{"compound": "hafnon (hafnium(IV) silicate)", "method": "PBEsol", "computed widest DOS gap near the Fermi level E_F [eV]": 5.381, "computed HOMO-LUMO energy gap ΔE_HL [eV]": 5.381, "experimental value": "HfSiO4 (amorphous): band gap 6.0 eV"}
{"compound": "Y3Ir", "space_group": "Pnma", "system": "(100) surface, 10.7 Å film", "method": "HSE06", "density of electronic states g(E) within roughly 0.2 eV on either side of the Fermi level [states/eV per atom]": 1.051}
{"compound": "Ir1 Mo1 Nb1 Zr1", "space_group": "F-43m", "system": "Sn substitutional on Nb, 25% Sn doping", "method": "r2SCAN", "unit-cell edge length a [Å]": 6.505, "⟨d⟩ from the doped site to its 8 NNs [Å]": 2.854, "atomic volume change ΔΩ/Ω_0 [%]": 0.890}
{"compound": "Al1 Mn1 Pt1 Ti1", "space_group": "F-43m", "system": "Sc substitutional on Ti, site fraction 1/8", "method": "HSE06", "remark": "doubtful", "M_tot per cell [μB]": 0.250, "largest single-site spin moment (m_max) [μB]": 0.044}
{"compound": "ScNiGe", "space_group": "Pnma", "system": "(010) surface, 4.0 Å film", "method": "r2SCAN", "electron affinity χ [eV]": 4.04}
{"compound": "Ge1 K1 Te3", "space_group": "P-1", "method": "PET-OMat-S (machine-learned potential)", "VRH shear modulus G [GPa]": 5.40, "polycrystalline Young's modulus (Hill) [GPa]": 13.91, "Poisson's ratio (Hill)": 0.289, "polycrystalline longitudinal elastic wave velocity v_l [km s⁻¹]": 2.048, "isotropic aggregate V_S [km s⁻¹]": 1.116, "Debye temperature from elastic constants [K]": 110.3}
{"compound": "full-Heusler FeCo2Ge", "system": "Ti substitutional on Fe, site fraction 1/8", "method": "r2SCAN", "density of electronic states g(E) within roughly 0.4 eV on either side of the Fermi level [states/eV per atom]": 0.240, "DOS spin polarization near E_F [%]": 53.27, "M_tot per cell [μB]": 44, "largest single-site spin moment (m_max) [μB]": 3.141}
{"compound": "Mg1 Pb4 S4 Se1", "space_group": "Imm2", "system": "(100) surface, film 6.1 angstroms in thickness", "method": "r2SCAN", "work function φ [eV]": 4.16}
{"compound": "In2Sb4Se4Te5", "space_group": "Cm", "system": "sheet, 2 layers", "method": "HSE06+D3(BJ)", "computed band-gap energy [eV]": 0.62}
{"compound": "As2 Ca6 Ni1", "space_group": "P-62m", "method": "r2SCAN+rVV10", "remark": "doubtful: it includes the strain energy of another functional's geometry", "enthalpy of formation [eV atom⁻¹]": -0.72}
{"compound": "GaAl5As5Sb", "space_group": "P3m1", "system": "Te substituting for Sb, 1 in 4", "method": "LDA", "remark": "doubtful: it includes the strain energy of another functional's geometry", "energy of substitution [eV]": -0.05}
{"compound": "Cl3 I2 In5", "space_group": "C2/m", "system": "(100) surface, film 19.0 angstroms in thickness", "method": "r2SCAN", "surface energy per unit area [J/m²]": 0.00}
{"compound": "SnSe", "space_group": "P21/m", "system": "sheet, 1 layer", "method": "PBEsol", "remark": "doubtful: the cells may differ in a second way, such as a distortion that only some of them made, so their differences needn't come from the stated change", "electron affinity χ [eV]": 3.47, "experimental value": "SnSe (orthorhombic (GeS-type, Pnma)): electron affinity 4.03 eV ((100) face, photoemission plus optical absorption)"}
{"compound": "Ir2Rh9Co", "space_group": "P4/mmm", "system": "neutral Ir-on-Co antisite, 48-atom cell, from the pure elements", "method": "r2SCAN", "remark": "not the ground state", "E_f [eV]": -0.13}
{"compound": "Al2 As2 Ga1 P1", "space_group": "Immm", "system": "(001) surface, film 17.0 angstroms in thickness", "method": "HSE06", "computed band-gap energy [eV]": 0.00}
{"compound": "ZrNiGe2", "space_group": "P4/nmm", "system": "Hf substituting for Zr, 1 in 8", "method": "r2SCAN", "density of electronic states g(E) within roughly 0.4 eV on either side of the Fermi level [states/eV per atom]": 0.618}
{"compound": "CaPtAs", "space_group": "Pmc21", "system": "(110) surface, 3.9 Å film", "method": "EV93", "computed smallest direct gap [eV]": 0.642}
{"compound": "Al1 Co1 Rh2", "space_group": "Fm-3m", "system": "(110) surface, film 4.2 angstroms in thickness", "method": "r2SCAN", "average nearest-neighbor distance ⟨d_NN⟩ [Å]": 2.485, "distance between the top and bottom atomic planes of the slab [Å]": 2.181, "minimum interatomic distance [Å]": 2.473}
{"compound": "Mg6 O8 Ti1", "space_group": "Fm-3m", "system": "Na substitutional on Mg, site fraction 1/24", "method": "HISS", "computed widest DOS gap near the Fermi level E_F [eV]": 5.822, "computed HOMO-LUMO energy gap ΔE_HL [eV]": 0.216, "M_tot per cell [μB]": 1, "largest single-site spin moment (m_max) [μB]": 0.144}
{"compound": "Cd2 Mg1 S1 Se2", "space_group": "Immm", "method": "r2SCAN", "V/N [A^3/atom]": 21.4}
{"compound": "As1 Cr1 Rh1", "space_group": "P-62m", "method": "PBEsol", "remark": "not the ground state", "V/N [A^3/atom]": 14.4, "experimental value": "volume 14.58 Å³/atom (diffraction)"}
{"compound": "gamma′-TiCo3", "system": "Mn substitutional on Ti, site fraction 1/8", "method": "PBEsol", "energy of substitution [eV]": 1.02}
{"compound": "Te1 Ti3", "space_group": "Pm-3n", "method": "HSE06", "enthalpy of formation [eV atom⁻¹]": -0.37}
{"compound": "Ge4 Ir1", "space_group": "P3121", "system": "Ca substitutional on Ir, site fraction 1/6", "method": "r2SCAN", "density of electronic states g(E) within roughly 0.4 eV on either side of the Fermi level [states/eV per atom]": 0.287}
{"compound": "wurtzite-stannite Cu2HgSiS4", "system": "Ga substitutional on Hg, site fraction 1/4", "method": "MACE-MPA-0 (machine-learned potential)", "energy of substitution [eV]": -0.62}
{"compound": "KP", "space_group": "P212121", "system": "(100) surface, 6.0 Å film", "method": "PBEsol+D3(BJ)", "valence band maximum below the vacuum level [eV]": 2.63}
{"compound": "Sc6 Sn1 Zn5", "system": "film with its surfaces parallel to the (010) planes, ~7 Å slab cut parallel to the {110} planes of the cubic parent structure", "method": "HSE06", "density of electronic states g(E) within roughly 0.2 eV on either side of the Fermi level [states/eV per atom]": 0.663}
{"compound": "cubic boron monoarsenide", "space_group": "F-43m", "system": "Zn substitutional on B, site fraction 1/16", "method": "PBEsol", "remark": "doubtful", "energy of substitution [eV]": 1.29}
{"compound": "Al1 La4 Sn3", "space_group": "Pmm2", "system": "Ge substitutional on Al, site fraction 1/4", "method": "PET-MAD-S 1.6 (machine-learned potential)", "energy of substitution [eV]": -0.73}
{"compound": "Co1 Sc1 Si2 Zr1", "space_group": "C2/m", "system": "(001) surface, film 8.2 angstroms in thickness", "method": "HSEsol", "computed band-gap energy [eV]": 0.00}
{"compound": "Ni4 Rh5", "space_group": "I4/mmm", "system": "(101) surface, film 9.9 angstroms in thickness", "method": "PBEsol+DMFT", "largest screened d-shell local moment in the paramagnetic phase [μB]": 0.400, "largest instantaneous d-shell magnetic moment [μB]": 1.308, "mass enhancement m*/m": 1.684}
{"compound": "MgWPt2", "space_group": "P4/mmm", "system": "neutral Mg vacancy, 32-atom cell", "method": "r2SCAN", "average outward breathing displacement of the defect's nearest neighbours [Å]": -0.066, "maximum host-atom displacement [Å]": 0.268}